DFT results

Crystal & Space group & System & experimental value & Functional & Remark & Result \\
\hline
RaP2O6 & P-31m & - & - & GGA-PBEsol & - & formation energy -2.4 eV/atom \\
Ni$_{3}$PtFe$_{3}$Mn & P$\bar{4}$m2 & - & - & GGA-PBEsol & - & density of states within about 0.2 eV of the Fermi level 0.925 states/eV per atom; spin polarisation near the Fermi level 19.34 %; largest spin moment on one atom 2.653 μB \\
ordered Cd$_{0.6}$Zn$_{0.4}$S$_{0.2}$Te$_{0.8}$ & Cm & - & - & r²SCAN & - & volume 30 Å³/atom \\
Mg2Ta2O7 & C2/m & on the lattice of Mg2V2O7 & - & HSE06 & - & theoretical smallest direct gap 5.306 eV \\
Fe$_{2}$C & I4/mcm & - & Fe2C (ε): saturation moment per atom = 1.15 μB & rev-vdW-DF2 & - & magnetic moment 1.1 μB/atom \\
AlCu$_{3}$Y$_{2}$ & R$\bar{3}$m & - & - & PET-OMat-S (machine-learned potential) & - & bulk modulus 76 GPa \\
IrBaF$_{6}$ & R$\bar{3}$m & - & - & SevenNet-0 (machine-learned potential) & - & shear modulus (Hill average) 11.91 GPa; Young's modulus (Hill average) 32.94 GPa; elastic constant C11 57.49 GPa; elastic constant C12 43.88 GPa; elastic constant C13 31.89 GPa; elastic constant C33 93.65 GPa \\
Ir$_{4}$CrV$_{3}$Hf$_{8}$ & Pm$\bar{3}$m & - & - & GGA-PBEsol & - & magnetic moment 0.4 μB/atom \\
IrSc$_{2}$Mg & P4/mmm & - & - & revTPSS & - & formation energy -0.5 eV/atom \\
Fe5B2Ga & I4/mcm & on the lattice of Fe5B2Si & - & GGA-PBEsol & - & magnetic moment 1.0 μB/atom \\
BiHfBa$_{2}$O$_{6}$ & P$\bar{1}$ & -2.4% biaxial strain in the (010) plane, other dimensions held & - & r²SCAN & - & density of states within about 0.2 eV of the Fermi level 0.232 states/eV per atom; energy relative to the unstrained cell 19.52 meV/atom; mean in-plane stress, positive in tension -8.416 GPa \\
ordered Nb$_{3}$Mo$_{0.25}$W$_{0.75}$ & I4/mmm & -1% biaxial strain in the (001) plane & - & GGA-PBEsol & - & volume 17 Å³/atom \\
NbAs$_{2}$ & C2/m & - & - & r²SCAN & - & shortest distance from Nb to its first shell of neighbours 2.670 Å; longest distance from Nb to its first shell of neighbours 3.415 Å \\
VZnGa2 & I-4m2 & - & - & vdW-DF3-opt2 & - & density of states within about 0.2 eV of the Fermi level 0.498 states/eV per atom; mean Fermi velocity 3.654 10⁵ m/s \\
LuAg4 & I4/m & - & volume = 18.50 Å³/atom (diffraction) & HSE06 & - & volume 19 Å³/atom \\
AuCaSb & P6$_{3}$mc & +1.6% biaxial strain in the (10-10) plane & - & r²SCAN & doubtful: the k-mesh, or the interpolation on it, may be too coarse & density of states within about 0.2 eV of the Fermi level 0.056 states/eV per atom \\